First-principles data

Task: estimate the DFT (PBEsol) result for Pt3PdZn4 (Pmm2) (+2.25% biaxial strain in the (001) plane, other dimensions held).
Answer: calculated band gap 0.00 eV

Task: estimate the DFT-LDA result for half-Heusler NbFeSb.
Answer: calculated band gap 0.50 eV
Experiment gives it a band gap of 0.51 eV (at an unstated temperature, from high-temperature transport measurements).

Q: What does HSE06@PBE give for GeSi2 (P-3m1, #164) (uniaxial strain ∥ [1-100]: +1.2%) (remark: doubtful: the k-points may have missed a band edge, or a crossing of bands)?
A: The calculated band gap is 1.12 eV.

Task: estimate the GFN1-xTB (tight binding) result for SnGe13 (Cm) (-1% biaxial strain in the (010) plane).
Answer: calculated band gap 0.00 eV

Task: estimate the HSE06 hybrid DFT result for In3P2As (P3m1, #156).
Answer: calculated band gap 0.53 eV

Q: What does r²SCAN+rVV10 give for Ba2PbNbO6 (P4/mmm, #123)?
A: The calculated band gap is 0.00 eV.

Q: What does HSE06@PBE give for Hf2SiN4 (I-42d) (on the lattice of Ge2SiN4)?
A: The calculated band gap is 2.46 eV.

Task: estimate the HSE06 hybrid DFT result for cubic BaZrO3 (Pm-3m) (at 4.5 GPa).
Answer: calculated band gap 4.74 eV
Measurements on BaZrO3 (cubic perovskite, Pm-3m) at ambient pressure find a band gap of 4.76 eV (UV-visible transmittance).

Q: What does GLLB-SC give for CdTe (at 1 GPa)?
A: The calculated band gap is 1.54 eV.
In experiments on CdTe (cubic, F-43m) at ambient pressure, the band gap is 1.45 eV.

Q: What does HSE06@PBE give for cubic BP?
A: The calculated band gap is 1.96 eV.
As measured, it has a band gap of 2.0 eV (298 K).

Task: estimate the DFT (PBE) result for Nb2CSi (Pmmn, #59) (at 16 GPa).
Answer: calculated band gap 0.00 eV

Task: estimate the DFT (PBE) result for InAl3N4 (Cm).
Answer: calculated band gap 2.34 eV